DFT results

Hf3SnSe8 in P-3m1 | PBE+D3(BJ) | volume 24.8 Å³/atom
Cs2BrI in P4/mmm | MACE-MPA-0 (machine-learned potential) | volume 46.4 Å³/atom
NaSb in P21/c | PBEsol | volume 29.1 Å³/atom; vs measured: volume = 29.80 Å³/atom (diffraction)
Ag in Fm-3m | SCC-DFTB (tight binding) | volume 19.3 Å³/atom; vs measured: volume = 17.06 Å³/atom (diffraction)
TiSiN2S in Cm | PBE | volume 14.7 Å³/atom
rock-salt YAs in Fm-3m | r2SCAN | volume 24.7 Å³/atom; vs measured: volume = 24.21 Å³/atom (diffraction)
Ta2V2C3N in Fmm2 | r2SCAN | volume 10.2 Å³/atom
ScGaO3 in R-3 | PBE | volume 11.0 Å³/atom
Rh2ZnTi in P4/mmm | PBEsol | volume 13.6 Å³/atom
MoHfN2O2 in C2/m | r2SCAN | volume 13.8 Å³/atom
AlGaO3 in R3m | PBE+D3(BJ) | volume 10.4 Å³/atom
CaZnMn4Se8 in F-43m | MACE-MPA-0 (machine-learned potential) (remark: not the ground state) | volume 23.7 Å³/atom
GaAlN2 in R3m | PBE | volume 11.2 Å³/atom
CdBiO2Cl in P21/m | PBE+D3 | volume 19.7 Å³/atom; vs measured: volume = 18.65 Å³/atom (293 K, diffraction)
yttrium orthoaluminate in R-3c | r2SCAN | volume 10.1 Å³/atom; vs measured: YAlO3 (P63/mmc): volume = 12.34 Å³/atom (diffraction)
hexagonal tungsten trioxide in P6/mmm | PBE | volume 15.3 Å³/atom; vs measured: volume = 14.99 Å³/atom (diffraction)
GaAlNAs in P3m1 | PET-OMat-S (machine-learned potential) | volume 16.5 Å³/atom
Ba2Na8KCs in P3m1 | PBEsol | volume 46.2 Å³/atom
bismuth selenochloride in Pnma | MACE-MPA-0+D3(BJ) (machine-learned potential) | volume 27.7 Å³/atom
silver bifluoride in R-3m | SevenNet-l3i5 (machine-learned potential) | volume 14.9 Å³/atom
BaFe2PAs in I4mm | PET-OMat-S (machine-learned potential) | volume 19.2 Å³/atom
Zn4Cd8Se5S3Te4 in P1 | Stillinger-Weber (force field) | volume 27.1 Å³/atom
PdPtSi2 in Pmn21 | MACE-MPA-0 (machine-learned potential) | volume 15.0 Å³/atom
PbPtTi in F-43m | PBEsol | volume 20.4 Å³/atom